Simulation summary

At the r2SCAN+D3(BJ) level, S (Cmme) shows a volume of 24.1 Å³ per atom. Experimentally, S (Fddd) has a volume of 25.76 Å³/atom (298 K, diffraction).
According to r2SCAN+D3(BJ), Br1 Cd1 H1 O1 (P6₃mc) (+4.5% isotropic strain within the (0001) plane) has a volume of 16.5 Å³ per atom.